r2SCAN run on VWB2 in Amm2 finished: volume = 9.7 A^3/atom
SevenNet-0 (machine-learned potential) run on Ba2Zn7Cd in P-4m2, uniaxial strain ∥ [110]: -1% finished: volume = 23.5 A^3/atom
LDA run on cubic TiH2, uniaxial strain ∥ [110]: -1% finished: volume = 6.8 A^3/atom; vs measured: unstrained TiH2 (Fm-3m): volume = 7.25 Å³/atom (diffraction)
PET-OMat-S (machine-learned potential) run on PbSiGe2 in Amm2, uniaxial strain ∥ [100]: -0.8% finished: volume = 27.2 A^3/atom